Computed values

| formula | symmetry | system | method | remark | ω_max(Γ) [cm^-1] | expt. |
|---|---|---|---|---|---|---|
| Pd5MnLi4 | P4/mmm, no. 123 | - | DFT-PBEsol | not the ground state; without LO-TO splitting | 454 | - |
| cubic cesium silver bismuth bromide | - | +3% biaxial strain in the (111) plane, other dimensions held | DFT-PBEsol | without LO-TO splitting | 157 | unstrained Cs2AgBiBr6 (Fm-3m): highest zone-centre phonon 175 cm⁻¹ (single crystal, Raman spectroscopy at 532 nm) |
| Mg2SiTe4 | I-42m, no. 121 | - | optPBE-vdW | without LO-TO splitting | 343 | - |
| ordered Ge0.875Si0.125 | P-4m2, no. 115 | +2% uniaxial strain along [100], other dimensions held | DFT-r2SCAN | without LO-TO splitting | 391 | - |
| AuLaO3 | Pm-3m, no. 221 | - | SevenNet-l3i5 (machine-learned potential) | without LO-TO splitting | 621 | - |
| ZnBeTe2 | P-4m2, no. 115 | -1.5% biaxial strain in the (001) plane | DFT-PBEsol | without LO-TO splitting | 484 | - |
| ZnMgRu2Cr | Pmmn, no. 59 | - | DFT-PBEsol | without LO-TO splitting | 352 | - |
| Ga4YLaCa2Si4 | C2/m, no. 12 | - | MACE-MPA-0 (machine-learned potential) | without LO-TO splitting | 330 | - |
| AlGaSc3Sb5 | Imm2, no. 44 | - | PET-MAD-S 1.6 (machine-learned potential) | without LO-TO splitting | 317 | - |
| Bi3Cd4Cs | P4/mmm, no. 123 | - | MACE-MPA-0 (machine-learned potential) | without LO-TO splitting | 107 | - |
| SnAuNi | I4/mmm, no. 139 | - | MACE-MPA-0 (machine-learned potential) | without LO-TO splitting | 162 | - |
| MgCd5STe5 | Pmm2, no. 25 | - | PET-OMat-S (machine-learned potential) | without LO-TO splitting | 267 | - |